Computed values

According to SevenNet-0+D3(BJ) (machine-learned potential), monoclinic hafnium(IV) oxide (space group P2_1/c) has a V/N of 11.4 Å3/atom. When HfO2 (P21/c) is measured, the volume is 11.53 Å³/atom (diffraction).

At the DFT-PBE level, zircon (ZrSiO4) (-4.5% strain applied along the [110] axis) shows a V/N of 11.0 Å3/atom. In experiments on unstrained ZrSiO4 (I41/amd), the volume is 10.86 Å³/atom (diffraction).